Computed values

According to DFT-r2SCAN, tetragonal La$_2$Ru$_4$BP$_3$ (P4mm, #99) has a calculated VBM–CBM gap of 0.00 eV. At the DFT-r2SCAN level, RbAsS2 (Cc) shows a total magnetic moment per atom of 0.00 Bohr magnetons per atom. At the DFT-r2SCAN level, monoclinic NdTaO$_4$ (neodymium tantalate) (P2$_1$/c, #14) shows an electronic contribution to the dielectric constant of 4.66, a frequency of the softest optical mode at the Brillouin-zone center of 47 cm⁻¹, a highest phonon frequency at Γ with the non-analytical term correction of 862 cm⁻¹ and a mean wavenumber of the polar vibrational modes of 124 cm⁻¹. In the lab, NdTaO4 (M-type fergusonite, I2/a, C2/c) shows an electronic permittivity of 4.57 (ceramic, 300 K, infrared reflectivity fit). According to DFT-r2SCAN, trigonal BaPb$_3$Sn$_2$ (P$\bar{3}$m1, #164) has a mass density of 8.49 g/cm³, an energy relative to the most stable decomposition products of 38 meV/atom, a crystal binding energy relative to isolated atoms of 3.14 eV/atom and a total DOS at the Fermi energy of 0.49 per eV per atom. According to HSE06+D3, monoclinic CaGaF$_5$ (C2/c, #15) has a ΔE$_f$ of -3.38 eV/atom. At the r2SCAN+rVV10 level, triclinic RhGeSi$_2$As$_3$ (P1, #1) shows a calculated VBM–CBM gap of 0.73 eV. According to DFT-HSE06, orthorhombic PbSc$_2$Se$_4$ (Pnma, #62) has a calculated E$_g$^dir of 2.21 eV. At the DFT-r2SCAN level, CdReCO6 (P-1) (remark: without LO-TO splitting) shows a maximum zone-center phonon frequency (no LO-TO splitting) of 1655 cm⁻¹. At the r2SCAN, of the electrons alone level, cubic MoSI (F$\bar{4}$3m, #216) shows a RI of 2.916 and a birefringence Δn of 0.000. According to r2SCAN, of the electrons alone, at long wavelengths, rhombohedral CsRb(BF$_4$)$_2$ (R$\bar{3}$m, #166) has a RI of 1.356 and a birefringence Δn of 0.004. According to DFT-r2SCAN, tetragonal Ti$_4$CuP (P4/mcc, #124) has a total magnetic moment per atom of 0.00 Bohr magnetons per atom. At the r2SCAN+rVV10 level, monoclinic AlBr$_3$ (aluminum tribromide) (P2$_1$/c, #14) shows a total magnetic moment per atom of 0.00 Bohr magnetons per atom. According to r2SCAN+rVV10, orthorhombic LiHfNSe (Pmmn, #59) has a lowest optical phonon frequency of 87 cm⁻¹, a highest phonon frequency at Γ with the non-analytical term correction of 684 cm⁻¹ and a summed width of the hyperbolic frequency windows of 457 cm⁻¹. At the DFT-r2SCAN level, orthorhombic SrAcAlO$_4$ (Cmcm, #63) (remark: without LO-TO splitting) shows a maximum zone-center phonon frequency (no LO-TO splitting) of 714 cm⁻¹. According to DFT-r2SCAN, hexagonal Nb$_2$BeBP (P$\bar{6}$m2, #187) has a ΔE$_f$ of -0.84 eV/atom. According to DFT-r2SCAN, cubic CuTl$_2$ (Fm$\bar{3}$m, #225) (nonmagnetic calculation) has a ΔE$_f$ of 0.20 eV/atom. According to DFT-HSE06, monoclinic InBr$_3$ (indium(III) bromide) (C2/m, #12) has a calculated VBM–CBM gap of 3.65 eV. At the DFT-r2SCAN level, hexagonal Na$_2$CS$_3$ (sodium trithiocarbonate) (P$\bar{6}$2m, #189) shows a volume of 20.8 Å³ per atom. At the DFT-PBE level, antiperovskite Fe$_3$SnN shows a total magnetic moment per atom of 1.03 Bohr magnetons per atom. According to DFT-r2SCAN, cubic Ca$_2$PdIn (Fm$\bar{3}$m, #225) has a photon-energy span of the hyperbolic band of 0.00 eV, a chroma C* of 25, a CIELAB lightness of 69, an a* of 23, a color coordinate b* of 9 and a smallest principal plasma frequency ħω_p of 6.13 eV. At the PET-MAD, in a cluster expansion on structures that the potential relaxed and DFT didn't level, B2 ScIr (Pm$\bar{3}$m, #221) (pair: Ir Sc) (remark: or higher) shows a disordering temperature T$_{dis}$ (MLIP-CE) of 4000 K and a temperature of complete disorder from a cluster expansion fitted to a machine-learned potential of 4000 K. According to DFT-r2SCAN, cubic AgSb$_2$ (Pa$\bar{3}$, #205) has a mass density of 7.53 g/cm³, a crystal binding energy relative to isolated atoms of 2.50 eV/atom and a total DOS at the Fermi energy of 0.486 per eV per atom. According to DFT-r2SCAN, cubic magnesium hexafluorozirconate has a total magnetic moment per atom of 0.00 Bohr magnetons per atom. At the DFT-r2SCAN level, tetragonal ScZr$_2$NbC$_4$ (I4/mmm, #139) shows a r2SCAN electron-phonon resistivity at 300 K in the lowest-resistivity direction of 31.69 uOhm cm, a maximum-to-minimum directional resistivity ratio from the r²SCAN functional of 1.29, a r2SCAN electron-phonon resistivity at 77 K in the Ziman approximation of 4.57 uOhm cm, a relative temperature coefficient of the electron-phonon resistivity, d(ln ρ)/dT, at 300 K of 0.43 % per K, a Drude relaxation time at 300 K (r2SCAN) of 12.7 fs and a ħω_p (r²SCAN) of 3.21 eV. According to PBEsol with the coupling to phonons, orthorhombic ScIrSi$_2$ (Pnma, #62) has a Sommerfeld coefficient of 1.71 mJ/(mol K²). At the r2SCAN+rVV10 level, KNaAl2H8 (R-3m) shows a mass density of 1.30 g/cm³, an energy relative to the most stable decomposition products of 7 meV/atom and a crystal binding energy relative to isolated atoms of 2.59 eV/atom. At the r2SCAN, quasi-harmonic to first order level, cubic CaHF (calcium hydride fluoride) (F$\bar{4}$3m, #216) shows a direction-averaged linear expansion coefficient α$_L$(300 K) computed with the r2SCAN functional of 18.8 10⁻⁶/K and a thermodynamic Gruneisen parameter γ$_{th}$ at T = 300 K from the r2SCAN meta-GGA of 1.65. At the DFT-r2SCAN level, monoclinic PbSiO$_3$ (lead metasilicate) (P2/c, #13) shows an electron density-of-states effective mass of 1.74 m₀, an electron effective mass in the lightest direction of 0.53 m₀, a m*$_e$ along the heaviest axis of 4.56 m₀, an energy of the next band above the CBM at the same k-point, relative to the CBM of 0.27 eV, a m*$_{DOS}$,h of 4.59 m₀ and a minimum eigenvalue of the hole effective-mass tensor of 1.25 m₀. At the DFT-r2SCAN level, Li3YAs2 (P-3m1) shows a ΔE$_f$ of -1.16 eV/atom. According to DFT-r2SCAN, orthorhombic SiN (silicon mononitride) (Pnnm, #58) has a ΔE$_f$ of -0.98 eV/atom. At the DFT-r2SCAN level, tetragonal MgAlGe (P4/nmm, #129) shows a volume of 18.7 Å³ per atom. At the PBEsol, fully quasi-harmonic level, tetragonal Ta$_2$WB$_2$ (P4/mbm, #127) shows a fully quasi-harmonic average linear thermal expansivity at 300 K using the PBEsol functional of 4.9 10⁻⁶/K.